Within DFT (r2SCAN), TiCoPtGa [R3m] is found to have a density of states within about 0.4 eV of the Fermi level of 0.227 states/eV per atom and a largest spin moment on one atom of 1.698 μB. chalcopyrite ZnSiAs2 was studied in AK13, where its calculated widest gap near the Fermi level equals 1.944 eV and its calculated gap between filled and empty levels equals 1.944 eV. In the lab, ZnSiAs2 (I-42d) shows a band gap of 1.74 eV (experimental pseudodirect gap quoted from Landolt-Börnstein). Within DFT (r2SCAN), Mg on the In site in In2MnTeO8 [Cmmm] (site fraction 1/4) is found to have a substitution energy of -0.9 eV. Within HISS, Mg3Rh3Ge [R-3m] is found to have a density of states within about 0.4 eV of the Fermi level of 0.138 states/eV per atom. A (11-20) film of RuCu (about 8 Å thick, with Mn for the outermost Ru) was studied in DFT-PBEsol, where its magnetic moment equals 0.6 μB/atom. A 2D form of Ni2SnTe2 [P63/mmc] (layer count 1) was studied in rev-vdW-DF2, where its formation energy equals -0.2 eV/atom. The (010) surface of Li5ReN4 [Pmmn] (13.4 Å film) was studied in DFT (LDA), where its electron affinity equals 1.9 eV. Within DFT (LDA), Ca2CuO3 [Immm] is found to have a density of states within about 0.4 eV of the Fermi level of 0.120 states/eV per atom.